DFT results

Formula & Space group & Case & measured & Method & Remark & Result \\
\hline
SrAl4O7 & C2/c & point defect Cu(Al) (site 2 of 2), 1 out of 16 & - & HSE & - & lattice constant a 13.13 Å; lattice constant b 9.041 Å; lattice constant c 5.553 Å; mean distance from the doped site to its 4 nearest neighbours 1.851 Å; change in volume per atom 0.677 % \\
sinoite (Si2N2O) & - & point defect Nb(Si), 1 out of 16 & - & HSE & - & lattice constant a 9.013 Å; lattice constant b 5.530 Å; lattice constant c 4.893 Å; mean distance from the doped site to its 4 nearest neighbours 1.953 Å; change in volume per atom 2.557 % \\
Ca2AgAl7 & P-4m2 & point defect Cd(Ag), 1 out of 4 & - & r²SCAN & - & lattice constant a 4.278 Å; lattice constant c 11.42 Å; mean distance from the doped site to its 4 nearest neighbours 2.714 Å; change in volume per atom 0.737 % \\
Cr2TiO4 & C2/c & point defect Ga(Ti), 1 out of 4 & - & r²SCAN & - & lattice constant a 8.196 Å; lattice constant b 8.152 Å; lattice constant c 6.240 Å; mean distance from the doped site to its 4 nearest neighbours 1.869 Å; change in volume per atom -9.939 % \\
AgSbS2 & P-1 & point defect Mn(Ag) (2-fold site), 1 out of 8 & - & r²SCAN & - & lattice constant a 4.671 Å; lattice constant b 6.831 Å; lattice constant c 13.21 Å; mean distance from the doped site to its 2 nearest neighbours 2.389 Å; change in volume per atom 0.012 % \\
MoCo2 & Cmcm & - & - & GGA-PBEsol & - & lattice constant a 2.589 Å; lattice constant b 13.21 Å; lattice constant c 4.081 Å; density 10.17 g/cm³; mean distance to the nearest neighbour 2.513 Å; shortest distance between two atoms 2.508 Å \\
LaRhP & P63/mmc & point defect As(P), 1 out of 8 & - & r²SCAN & - & lattice constant a 4.138 Å; lattice constant c 8.413 Å; mean distance from the doped site to its 3 nearest neighbours 2.517 Å; change in volume per atom 0.899 % \\
Sr2GaGeN & P21/m & - & a = 6.885, b = 4.043, c = 8.68 Å (single crystal, 173 K, single-crystal X-ray diffraction, on the paper's own axes) & r²SCAN & - & lattice constant a 6.922 Å; lattice constant b 4.067 Å; lattice constant c 8.780 Å; density 4.701 g/cm³; mean distance to the nearest neighbour 2.293 Å; β of the conventional cell 108.6 ° \\
SrPtZn & P4/nmm & - & - & r²SCAN & - & lattice constant a 4.375 Å; lattice constant c 7.160 Å \\
Zr5In & P-62m & point defect Pb(In), 1 out of 6 & - & r²SCAN & - & lattice constant a 5.555 Å; lattice constant c 5.181 Å; mean distance from the doped site to its 12 nearest neighbours 3.190 Å; change in volume per atom 0.235 % \\
WS2 & R-3m & - & WS2 (tungstenite, hexagonal, P63/mmc): density = 7.733 g/cm³ (299 K, X-ray cell volume) & r2SCAN+D3(BJ) & - & lattice constant a 3.205 Å; density 7.657 g/cm³; mean distance to the nearest neighbour 2.416 Å; mean distance from W to its 6 nearest neighbours 2.416 Å \\
RuO2 & P42/mnm & point defect Mn(Ru), 1 out of 8 & - & r²SCAN & doubtful: the cells may be in different spin or electronic states, so their differences needn't come from the stated change & lattice constant a 4.497 Å; lattice constant c 3.072 Å; change in volume per atom -0.355 % \\
Pd5Ag2 & C2/c & - & - & r²SCAN & - & lattice constant a 12.43 Å; lattice constant b 4.870 Å; lattice constant c 7.216 Å; β of the conventional cell 92.38 ° \\
Hf5Ru6Sn & Immm & - & - & r²SCAN & - & lattice constant a 4.555 Å; lattice constant b 6.452 Å; lattice constant c 13.69 Å; density 13.35 g/cm³; mean distance to the nearest neighbour 2.775 Å; shortest distance between two atoms 2.771 Å \\
MoRuCoAl9 & R3 & - & - & r²SCAN & - & lattice constant a 4.848 Å; lattice constant c 25.49 Å \\
K4AuCuAs2 & C2/m & - & - & r²SCAN & - & lattice constant a 7.636 Å; lattice constant b 9.982 Å; lattice constant c 5.964 Å; density 4.141 g/cm³; mean distance to the nearest neighbour 2.880 Å; β of the conventional cell 91.35 ° \\
MoReS3Se & Pmm2 & - & - & r2SCAN+D3(BJ) & - & lattice constant a 3.175 Å; lattice constant b 12.45 Å; lattice constant c 5.550 Å \\
W2CrSe4Te2 & P3m1 & - & - & r2SCAN+rVV10 & not the ground state; doubtful & lattice constant a 3.346 Å; lattice constant c 20.76 Å \\
FeNi2S4 & I41/amd & - & - & r²SCAN & - & lattice constant a 6.598 Å; lattice constant c 9.331 Å \\
Zr2ZnAl & Amm2 & - & - & r²SCAN & - & lattice constant a 4.170 Å; lattice constant b 3.397 Å; lattice constant c 10.91 Å; density 5.906 g/cm³; mean distance to the nearest neighbour 2.721 Å; shortest distance between two atoms 2.565 Å \\
HfTiGe & P31m & - & - & r²SCAN & - & lattice constant a 7.051 Å; lattice constant c 3.691 Å \\
Cu17In2 & R-3m & point defect Pb(In), 1 out of 4 & - & GGA-PBEsol & - & lattice constant a 8.296 Å; lattice constant c 12.33 Å; mean distance from the doped site to its 19 nearest neighbours 3.077 Å; change in volume per atom 0.864 % \\
CsReCl6 & - & thin film exposing the (11-20) face, with a thickness of about 14 Å, orientation given in the ordered crystal's own axes & - & GGA-PBEsol & - & lattice constant a 6.134 Å; lattice constant b 7.949 Å; mean distance to the nearest neighbour 2.460 Å; height between the outermost atoms 13.07 Å \\
SrAu2ZnSn & I-4m2 & point defect Co(Zn), 1 out of 5 & - & r²SCAN & - & lattice constant a 4.412 Å; lattice constant c 11.83 Å; mean distance from the doped site to its 4 nearest neighbours 2.815 Å; change in volume per atom -0.712 % \\